Computed values

Zn5CdMg2O8 [Cm], (001) in-plane biaxial strain of +1%, no out-of-plane cell relaxation by r2SCAN meta-GGA → avg. NN distance r_NN 1.994 Å, shortest O–X distance (X in the first shell) 1.945 Å, distance from O to its farthest first-shell neighbor 2.215 Å
4H-SiC, +1.2% isotropic strain within the (0001) plane by HSE06@PBE → calculated E_g 3.2 eV [experimental value: unstrained SiC (4H, P63mc): band gap = 3.2 eV (scanning tunnelling spectroscopy)]
AlGaIn2Se6 [Cm] by DFT (PBE) → hole eff. mass (directional harmonic avg.) 0.702 m0
Ga5Ca [F-43m], under an applied pressure of 2 GPa by DFT-LDA → density of states at the Fermi energy 0.596 states/eV per atom
CuInO [C2/c] by RPBE (remark: doubtful: it includes the strain energy of another functional's geometry) → E_f -0.3 eV atom⁻¹
ZrHfCa2O6 [Fm-3m] by LAK → E_f -3.5 eV atom⁻¹
NiCuAl2 [P4/mmm] by DFT (PBE) → stiffness matrix element C33 170.4 GPa, stiffness matrix element C44 106.5 GPa
Hf2BaSrO6 [P4/mmm] by GW (G₀W₀@PBE) → calculated E_g 5.1 eV